Simulation summary

PbS in Cmcm by PBE => enthalpy of formation -0.51 eV atom⁻¹ [lab value: PbS (Fm-3m): formation enthalpy -100 kJ/mol (298 K)]
Heusler Cu$_{2}$TiIn by r2SCAN => enthalpy of formation -0.16 eV atom⁻¹
Na2PdS2 in Cmc21 by optB86b-vdW => enthalpy of formation -0.90 eV atom⁻¹
Mn$_{3}$Br$_{8}$ in C2/m by r2SCAN+rVV10 => enthalpy of formation -0.99 eV atom⁻¹
Na$_{2}$ReO$_{4}$F in P4$_{2}$22 by PBE => enthalpy of formation -2.04 eV atom⁻¹
RuSe2 in Pnnm by r2SCAN => enthalpy of formation -0.51 eV atom⁻¹ [lab value: RuSe2 (Pa-3): formation enthalpy -160 kJ/mol (at 298 K, from decomposition pressures)]
Cs$_{2}$Tl$_{3}$I$_{7}$ in Amm2 by r2SCAN+rVV10 => enthalpy of formation -0.94 eV atom⁻¹
CdMn$_{3}$O$_{6}$ in R$\bar{3}$ by r2SCAN+U => enthalpy of formation -1.83 eV atom⁻¹
V$_{9}$O$_{8}$Cl$_{2}$ in R$\bar{3}$m by r2SCAN+rVV10 => enthalpy of formation -2.15 eV atom⁻¹
ZnTa$_{2}$O$_{6}$ in P4$_{2}$/mnm by r2SCAN => enthalpy of formation -2.79 eV atom⁻¹
KPt$_{4}$B$_{4}$ in I4/m by r2SCAN => enthalpy of formation -0.26 eV atom⁻¹
AgBiCr4O14 in I4 by r2SCAN => enthalpy of formation -1.60 eV atom⁻¹
PdGeF$_{6}$ in R$\bar{3}$ by PBE => enthalpy of formation -1.90 eV atom⁻¹
BaRh$_{2}$Ge$_{2}$ in P2$_{1}$/c by r2SCAN => enthalpy of formation -0.81 eV atom⁻¹
Mn$_{5}$P$_{2}$Te$_{2}$ in P$\bar{3}$m1 by r2SCAN => enthalpy of formation -0.54 eV atom⁻¹
Ni$_{2}$Cu$_{3}$Al$_{6}$ in Immm by r2SCAN => enthalpy of formation -0.38 eV atom⁻¹
La$_{2}$InSi$_{2}$ in Pbam by r2SCAN => enthalpy of formation -0.77 eV atom⁻¹
ordered Cs$_{0.75}$Na$_{0.25}$Pb in Cmcm by PBE => enthalpy of formation -0.26 eV atom⁻¹
PbLuCuS3 in Cmcm by rev-vdW-DF2 => enthalpy of formation -1.16 eV atom⁻¹
CoF$_{3}$ in Ccce by r2SCAN+U => enthalpy of formation -2.13 eV atom⁻¹ [lab value: CoF3 (R-3c): formation enthalpy -2.03 eV/atom (single crystal, 298 K)]
MnAlF$_{5}$ in Cmcm by r2SCAN+U => enthalpy of formation -3.47 eV atom⁻¹
NaTiCl$_{4}$ in P2$_{1}$/c by r2SCAN+U => enthalpy of formation -1.94 eV atom⁻¹
K$_{2}$Y$_{3}$Te$_{4}$ in P$\bar{3}$m1 by r2SCAN+rVV10 => enthalpy of formation -1.41 eV atom⁻¹
KPtTlH$_{6}$ in F$\bar{4}$3m by r2SCAN => enthalpy of formation -0.25 eV atom⁻¹
NaScAs$_{2}$O$_{7}$ in C2 by r2SCAN => enthalpy of formation -2.12 eV atom⁻¹
Y$_{2}$Pt$_{2}$BiSb in P$\bar{4}$m2 by PBE => enthalpy of formation -1.13 eV atom⁻¹
MgV$_{3}$O$_{4}$ in I4/mmm by r2SCAN+U => enthalpy of formation -2.35 eV atom⁻¹
ZnSiSb$_{2}$ in I$\bar{4}$2d by r2SCAN+rVV10 => enthalpy of formation 0.00 eV atom⁻¹
La$_{3}$Te$_{2}$I$_{5}$ in P2$_{1}$/m by r2SCAN+D4 => enthalpy of formation -1.79 eV atom⁻¹
Sr2Mg17 in R-3m by r2SCAN => enthalpy of formation -0.05 eV atom⁻¹
ScMn$_{2}$H$_{4}$ in I4$_{1}$/a by r2SCAN => enthalpy of formation -0.28 eV atom⁻¹
B2Li2O5Zn in P21 by HSE06 => enthalpy of formation -2.27 eV atom⁻¹